Computed values

[r2SCAN meta-GGA] VW2MoSi8 (P2/m), -2% biaxial strain in the (010) plane: unit-cell edge length a = 4.415 Å, unit cell dimension b = 4.537 Å, c lattice constant = 7.655 Å, D_calc = 8.006 g/cm^3, mean NN distance = 2.516 Å, shortest V–X distance (X in the first shell) = 2.508 Å
[GGA-PBE] Mo3Fe3SnGe (Pm): unit-cell edge length a = 5.495 Å, unit cell dimension b = 4.479 Å, c lattice constant = 5.531 Å, D_calc = 9.076 g/cm^3, mean NN distance = 2.600 Å, β (conventional cell) = 119.6 deg
[rVV10] GaN (P63/mmc, hexagonal), 1.5 GPa: unit-cell edge length a = 3.220 Å, c lattice constant = 6.773 Å, D_calc = 4.572 g/cm^3, mean NN distance = 1.859 Å, shortest N–X distance (X in the first shell) = 1.859 Å, longest N bond length in the first coordination shell = 1.859 Å; vs measured: GaN (P63mc) at ambient pressure: density = 6.1 g/cm³ (298 K)
[GGA-PBEsol] Zr6BSnSi (P-6, hexagonal): unit-cell edge length a = 7.439 Å, c lattice constant = 3.609 Å, D_calc = 6.768 g/cm^3, mean NN distance = 2.693 Å
[GGA-PBEsol] Te2Se7 (P1), at 0.5 GPa: unit-cell edge length a = 6.653 Å, unit cell dimension b = 6.682 Å, c lattice constant = 6.726 Å, D_calc = 5.922 g/cm^3, mean NN distance = 2.516 Å, shortest Se–X distance (X in the first shell) = 2.471 Å
[GGA-PBEsol] PdAuAg2 (Pmm2, orthorhombic), under biaxial strain of -3% in the (001) plane: unit-cell edge length a = 2.747 Å, unit cell dimension b = 4.541 Å, c lattice constant = 5.031 Å, D_calc = 13.73 g/cm^3, mean NN distance = 2.747 Å, shortest Au–X distance (X in the first shell) = 2.747 Å
[GGA-PBE] Al3As2Sb (Pm, monoclinic): unit-cell edge length a = 7.219 Å, unit cell dimension b = 4.170 Å, c lattice constant = 10.19 Å, D_calc = 3.815 g/cm^3, mean NN distance = 2.511 Å, β (conventional cell) = 90.08 deg
[PBE+D3(BJ)] beta-GaSe (P63/mmc): unit-cell edge length a = 3.770 Å, c lattice constant = 15.94 Å, D_calc = 5.033 g/cm^3, mean NN distance = 2.460 Å, shortest Ga–X distance (X in the first shell) = 2.443 Å, longest Ga bond length in the first coordination shell = 2.476 Å; vs measured: a = 3.75 Å (β), density = 5.03 g/cm³ (hexagonal)
[DFT-LDA] ZrTa3AlC5 (R3m, rhombohedral), -1.5% [0001] uniaxial strain: unit-cell edge length a = 3.148 Å, c lattice constant = 37.75 Å, D_calc = 11.09 g/cm^3, mean NN distance = 2.198 Å, shortest Ta–X distance (X in the first shell) = 2.188 Å, longest Ta bond length in the first coordination shell = 2.211 Å
[GGA-PBEsol] spinel Co3O4 (remark: not the ground state): unit-cell edge length a = 7.981 Å, D_calc = 6.291 g/cm^3, mean NN distance = 1.900 Å, shortest Co–X distance (X in the first shell) = 1.899 Å, longest Co bond length in the first coordination shell = 1.902 Å; vs measured: a = 8.084 Å (spinel), density = 6.07 g/cm³ (288 to 298 K)
[GGA-PBEsol] ordered Mg0.5Zn0.5O (P3m1, trigonal): unit-cell edge length a = 3.265 Å, c lattice constant = 15.42 Å, D_calc = 4.259 g/cm^3, mean NN distance = 1.973 Å, shortest Mg–X distance (X in the first shell) = 1.962 Å, longest Mg bond length in the first coordination shell = 1.989 Å
[r2SCAN meta-GGA] TaVMoO8 (Cm, monoclinic), +2% [001] uniaxial strain: unit-cell edge length a = 19.76 Å, unit cell dimension b = 3.727 Å, c lattice constant = 4.036 Å, D_calc = 5.093 g/cm^3, mean NN distance = 1.776 Å, shortest V–X distance (X in the first shell) = 1.584 Å
[GGA-PBEsol] InBGe (P63/mmc, hexagonal): unit-cell edge length a = 3.519 Å, c lattice constant = 10.06 Å, D_calc = 6.100 g/cm^3, mean NN distance = 2.433 Å
[GGA-PBE] Nb3V3Fe5Zn (R3m): unit-cell edge length a = 4.847 Å, c lattice constant = 24.25 Å
[GGA-PBEsol] Ba5In4S7Te4 (Imm2, orthorhombic): unit-cell edge length a = 4.358 Å, unit cell dimension b = 38.70 Å, c lattice constant = 7.293 Å, D_calc = 5.078 g/cm^3, mean NN distance = 2.698 Å, shortest In–X distance (X in the first shell) = 2.432 Å; vs measured: a = 4.376, b = 39.11, c = 7.345 Å (293 K, diffraction, on the paper's own axes)
[GGA-PBE] MnFePt3Ni3 (P-4m2, tetragonal), under biaxial strain of +3% in the (001) plane: unit-cell edge length a = 3.861 Å, c lattice constant = 7.303 Å, D_calc = 13.30 g/cm^3, mean NN distance = 2.618 Å, shortest Mn–X distance (X in the first shell) = 2.729 Å, longest Mn bond length in the first coordination shell = 2.739 Å